With PBEsol, we obtain for TiW3 in Immm (on the lattice of TiCr3) (remark: without LO-TO splitting) a highest zone-center phonon of 431 cm⁻¹.
Calculations on VPd2Au in Fmmm with r2SCAN yield a magnetic moment of 0.0 μB per atom.
With AM05, we obtain for TiGaAl2 in I4/mmm (on the lattice of ZrGaAl2) a density of states within about 0.2 eV of the Fermi level of 0.421 states/eV per atom and a mean Fermi velocity of 5.044 10⁵ m/s.
With HISS, we obtain for bronze-phase titanium dioxide a calculated band gap of 5.1 eV. In experiments on it, the band gap is 3.0 eV (TiO2 (B), n-type).
With WC, we obtain for Ta₂WTi₂C₅ in P3m1, trigonal (at the lattice parameters of Ta₂WMo₂C₅) a density of states within about 0.2 eV of the Fermi level of 0.599 states/eV per atom.
With PET-OMat-S (machine-learned potential), we obtain for NbV₂Si in Ama2, orthorhombic a formation energy of -0.4 eV per atom.
Calculations on Rb2NbO3F in I4mm with PBEsol yield a calculated band gap of 1.6 eV.
With rigid-ion Morse (force field), we obtain for BaMg₄O₅ in C2/m, monoclinic a shear modulus (Hill average) of 57.86 GPa, a Young's modulus (Hill average) of 144.3 GPa, a Poisson's ratio (Hill average) of 0.247, a longitudinal speed of sound in a polycrystal of 6.303 km/s, a transverse speed of sound in a polycrystal of 3.655 km/s and an elastic Debye temperature of 526.6 K.
Calculations on MgCdSSe in R3m (-0.75% biaxial strain in the (0001) plane) with PET-OMAD-S (machine-learned potential) yield a mean lattice thermal conductivity at 300 K of 7.396 W/(m K), a lattice thermal conductivity across the c axis at 300 K of 8.139 W/(m K), a lattice thermal conductivity along the c axis at 300 K of 5.910 W/(m K) and a mean lattice thermal conductivity at 300 K with a single isotope of each element of 7.590 W/(m K).
With r²SCAN+D3(BJ), we obtain for ZnSb2Se in R3m a volume of 29 Å³ per atom.
With r2SCAN, we obtain for Sc₂MgO₄ in R3m, rhombohedral a static dielectric constant of 19.
Calculations on Mg₂Pd₂Sn in Immm, orthorhombic with r2SCAN yield a formation energy of -0.5 eV per atom.
With PBEsol, we obtain for BAl4AsSb4 in R3m a formation energy of 0.1 eV per atom.
Calculations on CuHg₂GaTeS₃ in P1, triclinic with LDA yield a volume of 23 Å³ per atom.
Calculations on YZrCu₂ in Amm2, orthorhombic (at the lattice parameters of YZrPd₂) with BEEF-vdW yield a density of states within about 0.2 eV of the Fermi level of 1.094 states/eV per atom and a mean Fermi velocity of 2.001 10⁵ m/s.
Calculations on K₂ThCu₂S₄ in C2/m, monoclinic (ε_biax = +1.5% in the (100) plane) with HSE06 yield a calculated band gap of 2.1 eV. Experimentally, unstrained K2ThCu2S4 (C2/m) has a band gap of 2.17 eV (optical measurement).
With LDA, we obtain for silver tantalate in R-3c, rhombohedral a calculated smallest direct gap of 1.768 eV.
Calculations on ordered LiBa₀.₇₅Sr₀.₂₅P in C2/m, monoclinic with LDA yield a calculated band gap of 0.8 eV.
Calculations on K₄AgCl₅ in R-3m, rhombohedral with optPBE-vdW yield an electron effective mass of 0.68 electron masses.
Calculations on NbGa in Cmcm, orthorhombic with PBEsol yield a density of states within about 0.2 eV of the Fermi level of 0.269 states/eV per atom, a mean Fermi velocity of 4.299 10⁵ m/s, a shear modulus (Hill average) of 81.15 GPa, a Young's modulus (Hill average) of 210.2 GPa, a Drude plasma energy (mean over directions) of 3.176 eV and a resistivity times mean free path, ρλ (mean over directions) of 25.90 10⁻¹⁶ Ω m².
Calculations on MgAlIn2 in F222 with TM yield a volume of 21 Å³ per atom.
With PBEsol, we obtain for BeZn₃Te₂S₂ in C2, monoclinic a longitudinal speed of sound in a polycrystal of 4.671 km/s, a transverse speed of sound in a polycrystal of 2.567 km/s and an elastic Debye temperature of 305.5 K.
With MACE-MPA-0 (machine-learned potential), we obtain for argutite (germanium dioxide) (shear strain of +1.5% between the [001] and [100] directions) a lowest optical phonon at the zone centre (negative if imaginary) of 159.5 cm⁻¹.
Calculations on Ti₂MoSi₂ in C2/m, monoclinic (at the lattice parameters of Ti₂MoAl₂) with r2SCAN yield a mean distance to the nearest neighbour of 2.623 Å and a mean distance from the Si site to its 12 nearest neighbours of 2.788 Å.
With EAM (force field), we obtain for β1-Cu₃Al a volume of 13 Å³ per atom.
With r2SCAN, we obtain for ScIn2AlN4 in I-4 an electron effective mass of 0.32 electron masses.
With PET-MAD-S 1.6 (machine-learned potential), we obtain for Cs₂AcLaSe₂S₂ in P2/m, monoclinic a volume of 35 Å³ per atom.
With PBEsol, we obtain for ZnSc2GeN4 in I-4 a formation energy of -1.0 eV per atom.
With vdW-DF3-opt1, we obtain for calcium orthostannate in Pbam, orthorhombic a calculated band gap of 2.8 eV. In experiments on Ca2SnO4 (Pbam), the band gap is 5.05 eV.
Calculations on ZrAgZn₂ in Fm-3m, cubic with HSE06 (remark: without LO-TO splitting) yield a highest zone-center phonon of 211 cm⁻¹.
Calculations on Ag₆In in C2/m, monoclinic with HISS yield a density of states within about 0.2 eV of the Fermi level of 0.226 states/eV per atom.
Calculations on ordered Rb₀.₅Cs₀.₅ZnAs in P-3m1, trigonal with TASK yield a hole mass (harmonic mean over directions) of 0.177 m_e.